Computed values

DFT (r2SCAN) predicts that In₆WO₁₂ (indium tungsten oxide) (R3̄, No. 148) (+0.75% biaxial strain parallel to (112̄0)) has a V/N of 12.5 Å3/atom. Experiment gives unstrained In6WO12 (R-3) a volume of 12.19 Å³/atom (diffraction).